Calculated properties

Experiment gives KTaO3 (Pm-3m) a bulk modulus of 230 GPa. perovskite KTaO3 was studied in LDA, where its compression modulus equals 218 GPa.
body-centered orthorhombic BeH2 was studied in revTPSS, where its compression modulus equals 23 GPa.
In experiments on GdAlO3 (Pnma), the bulk modulus is 203 GPa (perovskite, isotropic aggregate). GdAlO3 perovskite [Pnma] was studied in rVV10, where its compression modulus equals 185 GPa.
As measured, InNbO4 (P2/c) has a bulk modulus of 179 GPa (wolframite). InNbO4 [P2/c] was studied in rVV10, where its compression modulus equals 161 GPa.
As measured, Na2S (Fm-3m) has a bulk modulus of 49.4 GPa (antifluorite, isothermal, literature value used as model input). Within PET-OMat, Reuss's bound at 300 K, on a structure that the potential relaxed and DFT didn't, antifluorite Na2S [Fm-3m] is found to have a compression modulus of 23 GPa.
When Y3Fe5O12 (Ia-3d) is measured, the bulk modulus is 163.1 GPa (garnet, single crystal, 298 K, from single-crystal stiffnesses). Within r²SCAN0, Y3Fe5O12 [Ia-3d] is found to have a compression modulus of 176 GPa.
As measured, NaCl (Fm-3m) has a bulk modulus of 25 GPa (cubic, polycrystal, 293 K). Within PET-OMAD, Reuss's bound at 300 K, on a structure that the potential relaxed and DFT didn't, rock-salt NaCl [Fm-3m] is found to have a compression modulus of 23 GPa.
Experiment gives ZnWO4 (P2/c) a bulk modulus of 145 GPa (wolframite). wolframite-type ZnWO4 was studied in r²SCAN+D4, where its compression modulus equals 166 GPa.
When Cr2AlC (P63/mmc) is measured, the bulk modulus is 138 GPa (sound velocities). Within BEEF-vdW, Cr2AlC MAX phase [P63/mmc] is found to have a compression modulus of 172 GPa.
Within vdW-DF3-opt2, K2Hg(CN)4 [Fd-3m] is found to have a compression modulus of 18 GPa.
In the lab, CeRhAs (Pnma) shows a bulk modulus of 70 GPa (250 K, synchrotron powder XRD in a diamond anvil cell to 2.5 GPa). Within r²SCAN+D4, orthorhombic CeRhAs [Pnma] is found to have a compression modulus of 107 GPa.
Within BLYP, Reuss's bound, as under hydrostatic pressure, orthorhombic CuSe3Br [Pmna] (remark: it relaxed far from the starting structure) is found to have a compression modulus of 10 GPa.
Experiment gives ZnGeP2 (I-42d) a bulk modulus of 79 GPa (energy-dispersive x-ray diffraction in a diamond anvil cell). Within r²SCAN+rVV10, under hydrostatic pressure, chalcopyrite ZnGeP2 [I-42d] is found to have a compression modulus of 87 GPa.
When BaFeSi4O10 (P4/ncc) is measured, the bulk modulus is 62 GPa (gillespite I (tetragonal), single crystal, isothermal, static compression). Within HSE06, Reuss's bound, as under hydrostatic pressure, gillespite (BaFeSi4O10) is found to have a compression modulus of 82 GPa.
When YbP (Fm-3m) is measured, the bulk modulus is 104 GPa (295 K, synchrotron powder X-ray diffraction under pressure). YbP [Fm-3m] was studied in AM05, where its compression modulus equals 73 GPa.
In experiments on Yb2Ti2O7 (Fd-3m), the bulk modulus is 219 GPa (high-pressure X-ray diffraction). Within HSEsol, Yb2Ti2O7 [Fd-3m] is found to have a compression modulus of 222 GPa.